First-principles data

monoclinic SrMgZn4P4 (space group C2/m, #12)
functional: r²SCAN
total magnetic moment per atom: 0.00 Bohr magnetons per atom

tetragonal SrZnBr4 (space group I-42m, #121)
functional: r2SCAN+rVV10
E_f: -1.69 eV per atom

tetragonal LiBTe2 (space group I-42d, #122)
functional: r²SCAN
average volume per atom: 23.5 Å3/atom

tetragonal LuSeS (space group P4/nmm, #129)
functional: r2SCAN, from the optical spectrum
plasma frequency of the conduction electrons: 6.04 eV

cubic ordered Sr0.5Ca0.5Pd2 (space group F-43m, #216)
functional: r²SCAN
crystallographic density Dx: 7.85 g/cm3
energy relative to competing phases: 9 meV per atom
E_coh per atom: 4.06 eV per atom
N(EF): 0.44 per eV per atom

triclinic Li4MoO5 (space group P-1, #2)
functional: HSE06
optical dielectric constant: 3.74
lowest optical phonon frequency at Γ: 79 1/cm
highest phonon frequency at Γ with the non-analytical term correction: 892 1/cm

Au2Zn2Sn (space group I4/mmm), wavelength: 633, thickness: 10
functional: PBEsol, from the optical spectrum
plasma frequency of the conduction electrons: 6.91 eV

orthorhombic NiPdH2 (space group Fdd2, #43)
functional: r²SCAN
total magnetic moment per atom: 0.00 Bohr magnetons per atom

rhombohedral SnSb2Te4 (space group R-3m, #166)
functional: HSE06
average volume per atom: 33.1 Å3/atom
measured: volume = 31.94 Å³/atom (diffraction)

Na3Sm2(BO3)3 (space group Cm)
functional: r²SCAN
crystallographic density Dx: 4.62 g/cm3
energy relative to competing phases: -7 meV per atom

Zn2PI (space group I-42d)
functional: r2SCAN+rVV10
lowest optical phonon frequency at Γ: 50 1/cm
highest phonon frequency at Γ with the non-analytical term correction: 428 1/cm
mean polar phonon frequency: 91 1/cm

monoclinic Mn3As2 (space group P2_1/m, #11)
functional: r2SCAN+rVV10
mh* along the heaviest direction: 3.43 m0
energy separation to the next band at the valence band maximum: 0.56 eV
minimum energy separation to the next conduction band for states near the CBM: 0.04 eV
closest approach in energy of the top valence band to the next lower band around the VBM: 0.27 eV

tetragonal CuTlInGa3 (space group P4/nmm, #129), treated as non-magnetic
functional: r²SCAN
calculated band-gap energy: 0.00 eV

trigonal CaZn2As2 (space group P-3m1, #164)
functional: HSE06
optical dielectric constant: 10.22
lowest optical phonon frequency at Γ: 74 1/cm
highest phonon frequency at Γ with the non-analytical term correction: 248 1/cm

cubic CsNaSiF6 (space group F-43m, #216)
functional: HSE06
total magnetic moment per atom: 0.00 Bohr magnetons per atom

monoclinic La2AlSiH3 (space group Pm, #6)
functional: PBEsol
total magnetic moment per atom: 0.00 Bohr magnetons per atom

KHgSnF6 (space group P1)
functional: r²SCAN
static dielectric constant: 6.3

orthorhombic Cs2SiP2 (space group Ibam, #72)
functional: r2SCAN, of the electrons alone, at long wavelengths
optical index n: 2.283
birefringence magnitude: 0.442

Na4P2S6 (space group C2/m)
functional: r²SCAN
average volume per atom: 22.7 Å3/atom

CuPH (space group P4/nmm)
functional: PBEsol
E_f: 0.05 eV per atom

monoclinic YAlSe3 (space group Pm, #6)
functional: at 0 K, r2SCAN+rVV10
max. clamped EO coefficient rij: 3.58 pm/V
maximum clamped electro-optic figure of merit n³r: 42.7 pm/V
largest clamped electro-optic figure of merit n³r/ε with ε along the field: 3.39 pm/V

rhombohedral LTP (space group R-3c, #167)
functional: r2SCAN+rVV10
total magnetic moment per atom: 0.00 Bohr magnetons per atom

monoclinic neodymium orthotantalate (space group P2_1, #4)
functional: PBEsol
remark: without LO-TO splitting
top zone-centre optical mode: 871 1/cm

rhombohedral Tl2BaSe2 (space group R-3m, #166)
functional: r2SCAN+rVV10, averaged at 300 K
direction-averaged hole mass: 0.40 m0